{"compound": "Ga2AlN2P", "space_group": "Imm2", "method": "N12", "remark": "doubtful: the cell isn't fully relaxed", "calculated band gap [eV]": 0.41}
{"compound": "Bi2Sr2O7", "space_group": "Imma, #74", "system": "[001] axis strained uniaxially by -2.4%", "method": "r2SCAN+D3(BJ)+SOC", "calculated band gap [eV]": 0.88}
{"compound": "B3Al3P2Sb4", "space_group": "P3m1", "method": "DFT-LDA", "calculated band gap [eV]": 0.00}
{"compound": "SnAgCsCl6", "space_group": "P312, #149", "system": "shear strain of +6.75% between the [11-20] and [1-100] directions", "method": "r2SCAN meta-GGA", "remark": "without LO-TO splitting", "maximum zone-center phonon frequency (no LO-TO splitting) [cm-1]": 298}
{"compound": "Ti2Si", "space_group": "P-62m, #189", "method": "r2SCAN meta-GGA", "volume [Å^3/atom]": 15.7}
{"compound": "GaScIn2N4", "space_group": "Cm", "method": "r2SCAN meta-GGA", "lowest q = 0 optical phonon frequency ν_opt (minus sign if imaginary) [cm-1]": 95.02}
{"compound": "BaFBr", "space_group": "Pnma, #62", "method": "DD-r2SCANH", "calculated Eg (direct) [eV]": 7.969, "experiment": "BaFBr (P4/nmm): band gap 8.3 eV (excitation spectrum threshold)"}
{"compound": "PtSeTe", "space_group": "P-3m1, #164", "method": "r2SCAN+rVV10", "density of states within about 0.2 eV of the Fermi energy [states/eV per atom]": 0.357}
{"compound": "Zn2Au2Pd", "space_group": "R-3m, #166", "system": "1.5 GPa", "method": "DFT (PBEsol)", "remark": "without LO-TO splitting", "maximum zone-center phonon frequency (no LO-TO splitting) [cm-1]": 189}
{"compound": "InAu3", "space_group": "Pm-3m, #221", "system": "cell parameters taken from Pd3In", "method": "HSE06 hybrid DFT", "density of states within about 0.2 eV of the Fermi energy [states/eV per atom]": 0.233, "avg. Fermi velocity vF [10⁵ m/s]": 15.51}
{"compound": "ZrHfNbN3", "space_group": "P3m1", "method": "PET-OMat-S (machine-learned potential)", "remark": "without LO-TO splitting", "maximum zone-center phonon frequency (no LO-TO splitting) [cm-1]": 520}
{"compound": "Ti3Ta3Si4", "space_group": "Amm2", "method": "r2SCAN meta-GGA", "λe-ph": 0.203, "mean free path le of conduction electrons at room temperature [nm]": 11.76}
{"compound": "Ti5Sc", "space_group": "P-62m, #189", "method": "HSE06 hybrid DFT", "bulk modulus [GPa]": 110}
{"compound": "D022 TaNi3", "space_group": "I4/mmm", "system": "-1.2% biaxial strain in the (001) plane", "method": "r2SCAN meta-GGA", "calculated band gap [eV]": 0.00}
{"compound": "L12 Pt3V", "system": "[111] axis strained uniaxially by +2%", "method": "r2SCAN meta-GGA", "remark": "doubtful", "avg. Fermi velocity vF [10⁵ m/s]": 2.927}
{"compound": "ZnNiRuHf", "space_group": "Pmmm, #47", "method": "optPBE-vdW", "volume [Å^3/atom]": 14.7}
{"compound": "Sc2TeSe", "space_group": "P63/mmc, #194", "method": "rev-vdW-DF2", "density of states within about 0.2 eV of the Fermi energy [states/eV per atom]": 0.424}
{"compound": "TiTeH2", "space_group": "R-3m, #166", "method": "r2SCAN+rVV10", "remark": "without LO-TO splitting", "maximum zone-center phonon frequency (no LO-TO splitting) [cm-1]": 1273}
{"compound": "trititanium tetranitride (Ti3N4)", "space_group": "C2/m, #12", "method": "MGGAC", "calculated band gap [eV]": 0.74, "experiment": "Ti3N4 (phase not stated): optical gap 0.93 eV"}
{"compound": "AlGaCaTe4", "space_group": "P4/nbm, #125", "method": "MS1", "ΔEf [eV/atom]": -0.79}
{"compound": "Ru5Ta2W", "space_group": "Fmm2, #42", "method": "DFT (PBEsol)", "remark": "without LO-TO splitting", "maximum zone-center phonon frequency (no LO-TO splitting) [cm-1]": 249}
{"compound": "VCuLi2S3Se", "space_group": "Cm, #8", "method": "HSEsol", "calculated band gap [eV]": 2.27}
{"compound": "SnCaK2S4", "space_group": "P2/m, #10", "method": "BEEF-vdW", "volume [Å^3/atom]": 26.2}
{"compound": "PtCo3N", "space_group": "Pm-3m, #221", "system": "-1% isotropic strain within the (001) plane", "method": "SevenNet-0 (machine-learned potential)", "remark": "without LO-TO splitting", "maximum zone-center phonon frequency (no LO-TO splitting) [cm-1]": 424}